Simulation summary

DFT (PBEsol) run on clinopyroxene CaFeSi2O6, biaxial ε_∥ = +1%, (100) plane finished: highest spin moment of any atom = 3.403 μB, ΔE vs. the undeformed cell = 1.213 meV/atom, mean in-plane normal stress in the tension-positive convention = 1.734 GPa
PBE+U run on Rb4VSbO5 in Cm, monoclinic finished: highest spin moment of any atom = 0.000 μB
DFT (PBE) run on MnP-type iron monoarsenide in Pnma, orthorhombic, +1.5% biaxial strain parallel to (100), zero out-of-plane strain finished: highest spin moment of any atom = 1.337 μB [measured: FeAs (Pnma): ordered moment 0.5 μB (for Fe, taking the order as a simple spiral, at 4 K, by neutron diffraction, on a powder)]
DFT (PBE) run on YFe2ZnP3 in Cmcm, orthorhombic finished: highest spin moment of any atom = 2.250 μB
HSE06 hybrid DFT run on VSnS4, sheet, +1.5% biaxial strain in its plane finished: highest spin moment of any atom = 1.219 μB
PBE+U run on BiMn2SbO6 in R3, rhombohedral, biaxial ε_∥ = +2.25%, (0001) plane finished: highest spin moment of any atom = 4.029 μB
DFT (PBE) run on Y3Fe8Ga3Sn in P63mc, hexagonal finished: highest spin moment of any atom = 1.980 μB
r2SCAN meta-GGA run on BaNi2P2O8 in R-3, rhombohedral, biaxial ε_∥ = +1.5%, (10-10) plane finished: highest spin moment of any atom = 1.690 μB [measured: unstrained BaNi2P2O8 (R-3): ordered moment 2 μB (for Ni, 4.2 K, neutron diffraction)]
HSE06 hybrid DFT run on CuCr2S2Te2 in Cm, monoclinic, biaxial ε_∥ = -2.25%, (100) plane finished: highest spin moment of any atom = 3.198 μB
DFT (PBEsol) run on HgMnF4 in P-43m finished: highest spin moment of any atom = 4.229 μB
PBEsol+U run on CoFeF4 in Cmmm finished: highest spin moment of any atom = 3.785 μB
WC run on CoNiBr4, 2D form, strained +2.25% along both in-plane axes finished: highest spin moment of any atom = 2.486 μB
DFT (PBEsol) run on Mg3FeSi2O8 in Pmc21, orthorhombic, biaxial ε_∥ = +2%, (001) plane finished: highest spin moment of any atom = 3.573 μB, ΔE vs. the undeformed cell = 6.660 meV/atom, mean in-plane normal stress in the tension-positive convention = 5.241 GPa
DFT (PBEsol) run on InCrO3 in Pnma (remark: not the ground state) finished: highest spin moment of any atom = 2.344 μB [measured: ordered moment 2.5 μB (for Cr, 1.5 K, neutron powder diffraction)]
PBE+U run on CaFeCO4 in Cccm, orthorhombic finished: highest spin moment of any atom = 3.690 μB
DFT (PBE) run on Cr3FeO6 in R3, -3% biaxial strain in the (0001) plane finished: highest spin moment of any atom = 3.739 μB, mean in-plane normal stress in the tension-positive convention = -8.313 GPa
r2SCAN meta-GGA run on Li2CoOF3 in C2/m, monoclinic finished: highest spin moment of any atom = 2.890 μB
r2SCAN meta-GGA run on La3V5SiO14 in P1, triclinic finished: highest spin moment of any atom = 1.890 μB
vdW-DF-cx run on ordered Hf0.5Ti0.5VO4 in C222, orthorhombic finished: highest spin moment of any atom = 0.927 μB
HSE06 hybrid DFT run on VHI in P63/mmc, hexagonal finished: highest spin moment of any atom = 2.641 μB
PBE+U run on Eu3Ir4Ge16 in I4/mmm finished: highest spin moment of any atom = 6.740 μB
r2SCAN meta-GGA run on VSbO3 in Cc, monoclinic finished: highest spin moment of any atom = 1.900 μB
DFT (PBE) run on CaMnO2 in C2/m, -1.6% biaxial strain in the (001) plane finished: highest spin moment of any atom = 4.411 μB, ΔE vs. the undeformed cell = 5.415 meV/atom, mean in-plane normal stress in the tension-positive convention = -4.176 GPa
DFT (PBEsol) run on manganese(II) chromite (MnCr2O4) in F-43m, cubic finished: highest spin moment of any atom = 4.312 μB